Sn2SiS4 (P21)
functional: G0W0 with spin-orbit coupling
calculated E<sub>gap</sub>: 2.57 eV
measured: Sn2SiS4 (monoclinic, P21/c): band gap 2.0 eV

MgRu3B4 (P63/m)
functional: HSE06
calculated E<sub>gap</sub>: 0.00 eV

Li<sub>10</sub>Bi<sub>4</sub>Te<sub>3</sub> (P4/mmm)
functional: r²SCAN+rVV10
calculated E<sub>gap</sub>: 0.00 eV

CuCdPtTiO<sub>6</sub> (P222<sub>1</sub>)
functional: HSE06
calculated E<sub>gap</sub>: 2.49 eV

ThNb<sub>3</sub>O<sub>6</sub> (P6<sub>3</sub>22)
functional: HSE06
calculated E<sub>gap</sub>: 0.00 eV

(NO)<sub>2</sub>(B<sub>2</sub>F<sub>7</sub>)(BF<sub>4</sub>) (C2)
functional: r²SCAN+rVV10
calculated E<sub>gap</sub>: 2.83 eV

AgHg<sub>2</sub>GaS<sub>4</sub> (I-42m)
functional: HSE06
calculated E<sub>gap</sub>: 1.19 eV

FeAuO<sub>2</sub> (P6<sub>3</sub>/mmc)
functional: r²SCAN+U
calculated E<sub>gap</sub>: 0.78 eV

GeSbTe (P3m1)
functional: HSE06
calculated E<sub>gap</sub>: 0.24 eV

Mg<sub>3</sub>Al<sub>3</sub>N<sub>5</sub> (R3m)
functional: HSE06
calculated E<sub>gap</sub>: 3.37 eV

PbNiO<sub>2</sub> (C2/c)
functional: r²SCAN+U
calculated E<sub>gap</sub>: 1.95 eV

Sc4O3 (I4/mmm), no spin
functional: r2SCAN
calculated E<sub>gap</sub>: 0.00 eV

ZnGeS3 (Cm)
functional: r²SCAN+D4
calculated E<sub>gap</sub>: 1.11 eV

MgZnNbO2F3 (Pmn21)
functional: HSE06
calculated E<sub>gap</sub>: 2.29 eV

FeZrTe (F-43m)
functional: HSE06
calculated E<sub>gap</sub>: 1.79 eV

Cu<sub>2</sub>OF<sub>2</sub> (Fddd)
functional: HSE06
calculated E<sub>gap</sub>: 4.12 eV

Y<sub>2</sub>Bi<sub>12</sub>O<sub>14</sub>(TeO<sub>3</sub>)<sub>4</sub>Te<sub>2</sub>S (Fmm2)
functional: r²SCAN+rVV10
calculated E<sub>gap</sub>: 1.02 eV

orthorhombic LaFeO<sub>3</sub> (Pnma)
functional: r²SCAN+U
calculated E<sub>gap</sub>: 2.69 eV

LiBiS2 (R-3m)
functional: G0W0 with spin-orbit coupling
calculated E<sub>gap</sub>: 1.47 eV

HfGeS3 (R3c)
functional: G0W0 with spin-orbit coupling
calculated E<sub>gap</sub>: 1.58 eV

SrSnS<sub>2</sub> (Pm)
functional: HSE06
calculated E<sub>gap</sub>: 1.00 eV

LaNb<sub>4</sub>O<sub>6</sub> (P4/mmm)
functional: r2SCAN
calculated E<sub>gap</sub>: 0.00 eV

orthorhombic antiperovskite Ca<sub>3</sub>SiO (Pnma)
functional: HSE06
calculated E<sub>gap</sub>: 0.63 eV
measured: band gap 0.87 eV (powder, diffuse reflectance)

CsVSe<sub>2</sub> (C2/c)
functional: HSE06
calculated E<sub>gap</sub>: 1.10 eV

CoSbTe (Pca21)
functional: HSE06
calculated E<sub>gap</sub>: 0.70 eV

Sr<sub>4</sub>Ta<sub>2</sub>O<sub>9</sub> (P-3c1)
functional: HSE06
calculated E<sub>gap</sub>: 5.79 eV
measured: Sr4Ta2O9 (cubic): band gap 4.81 eV (powder)

NaMg<sub>2</sub>AlS<sub>4</sub> (Pmn2<sub>1</sub>)
functional: GW (G₀W₀@r²SCAN)
calculated E<sub>gap</sub>: 5.66 eV

Ni<sub>6</sub>Pd (R-3)
functional: r2SCAN
calculated E<sub>gap</sub>: 0.00 eV

PbCoGeO<sub>4</sub> (P2<sub>1</sub>)
functional: r²SCAN+U
calculated E<sub>gap</sub>: 3.02 eV

Be<sub>13</sub>SnTe<sub>14</sub> (P3m1)
functional: HSE06
calculated E<sub>gap</sub>: 0.99 eV

Zr<sub>3</sub>NbN<sub>4</sub> (R-3m)
functional: r2SCAN
calculated E<sub>gap</sub>: 0.00 eV

WCrSi4 (P6422)
functional: HSE06
calculated E<sub>gap</sub>: 1.15 eV